Fe2AgSe2 [I4/mmm], on the lattice of Fe2TlSe2; PBEsol+DMFT; calculated band gap: 0.00 eV
FeKO₃ [Pm3̄m, no. 221]; HSE; bulk modulus: 120 GPa
Y4FeZn3 [P4/mmm]; r²SCAN (remark: doubtful: the run may have ended in a false, metastable or unconverged electronic or spin state); lowest optical phonon at the zone centre (negative if imaginary): -117.1 cm⁻¹
Br₃ClGeRb₂ [Immm, no. 71]; GGA-PBEsol (remark: without LO-TO splitting); highest zone-center phonon: 127 cm⁻¹
Hf₃O₈Ti [P4̄m2, no. 115]; GGA-PBEsol; volume: 10.5 Å³ per atom
SbSe2 [C2/m], +1% biaxial strain in the (001) plane; HSE06+D3; longest distance from Sb to its first shell of neighbours: 2.890 Å; strain normal to the (001) plane: -0.577 %
AlBa₂Ni [R3m, no. 160]; PBEsol+DMFT; largest lasting moment of a d shell in the paramagnet: 0.053 μB; largest instantaneous moment of a d shell: 0.917 μB; mass enhancement of the quasiparticles: 1.063
HfRuFeGe [F-43m], on the lattice of TiRuFeGe; GGA-PBEsol; largest spin moment on one atom: 0.000 μB
strontium bromide [R3̄m, no. 166]; r2SCAN+rVV10; hole mass (harmonic mean over directions): 0.960 m_e
AuClS₂ [C222₁, no. 20]; DD-r2SCANH; onset of strong absorption (10 per μm): 2.275 eV; reflectance at 589 nm: 32.77 %; refractive index at 589 nm: 3.674; extinction coefficient at 589 nm: 0.110; refractive index at 193 nm: 2.198; extinction coefficient at 193 nm: 0.976
Ge2ZrSnO6 [P4/mmm]; r²SCAN; onset of strong absorption (10 per μm): 2.949 eV; reflectance at 589 nm: 25.24 %; refractive index at 589 nm: 3.019; extinction coefficient at 589 nm: 0.008; refractive index at 193 nm: 1.420; extinction coefficient at 193 nm: 1.169
PtNO2F6 [Cmmm], at 2 GPa; rev-vdW-DF2; volume: 12.1 Å³ per atom
Nb₅Ta [P6̄2m, no. 189]; r2SCAN-L; volume: 18.7 Å³ per atom
Ca8Te3SeF8 [C2/m]; HSE12s; calculated smallest direct gap: 2.464 eV
SeTe₂Ti₃ [R32, no. 155], lattice fixed to that of Zr₃Te₂Se; GGA-PBEsol; bulk modulus: 52 GPa
scandium(III) sulfide [Fddd, no. 70], at 1.5 GPa; HSE; lattice constant a: 7.352 Å; lattice constant b: 10.33 Å; lattice constant c: 21.94 Å; density: 2.967 g/cm³; mean distance to the nearest neighbour: 2.547 Å; shortest distance from Sc to its first shell of neighbours: 2.544 Å; vs experiment: Sc2S3 (Fddd) at ambient pressure: density 2.897 g/cm³ (directly measured density)
Cd₃S₂Te [Cm, no. 8], Imm2-ordered; TASK; calculated band gap: 1.88 eV
Bi₃S₃Sb [P2₁/m, no. 11]; PET-OMAD-S (machine-learned potential); shear modulus (Hill average): 19.09 GPa; Young's modulus (Hill average): 47.53 GPa; Poisson's ratio (Hill average): 0.245; longitudinal speed of sound in a polycrystal: 2.900 km/s; transverse speed of sound in a polycrystal: 1.685 km/s; elastic Debye temperature: 179.5 K
C₉H₅N [P1̄, no. 2], at 2 GPa; r2SCAN+D3(BJ); longest distance from H to its first shell of neighbours: 1.083 Å; change in volume: -12.30 %
SrPbCuO2F2 [Cmcm]; GGA-PBEsol; volume: 14.5 Å³ per atom
silicon [Cmcm, no. 63]; GFN1-xTB (tight binding) (remark: doubtful); volume: 17.4 Å³ per atom; vs experiment: Si (Fd-3m): volume 20.02 Å³/atom (300 K, diffraction)
barium hexafluorozirconate [Fm3̄m, no. 225], -2.25% biaxial strain parallel to (110), zero out-of-plane strain; PET-OMAD-S (machine-learned potential); energy relative to the unstrained cell: 7.967 meV/atom; mean in-plane stress, positive in tension: -2.489 GPa
Au₂BaHfSe₄ [I222, no. 23]; HSE; calculated band gap: 1.99 eV
Zr2Ti2CrN5 [Cm], spins up-up-down; GGA-PBEsol; largest spin moment on one atom: 1.871 μB; energy relative to the parallel start: 113.8 meV per Cr atom; density of states within about 0.4 eV of the Fermi level: 0.406 states/eV per atom; spin polarisation near the Fermi level: -1.25 %